TaCl4F (I-4): theory against experiment

Density
- calculated, r2SCAN+rVV10: 3.64 g/cm³
- experiment: 3.57 g/cm³ (tetragonal, calculated from X-ray cell)

Volume
- calculated, r2SCAN+rVV10: 25.96 Å³/atom
- experiment: 26.39 Å³/atom (diffraction)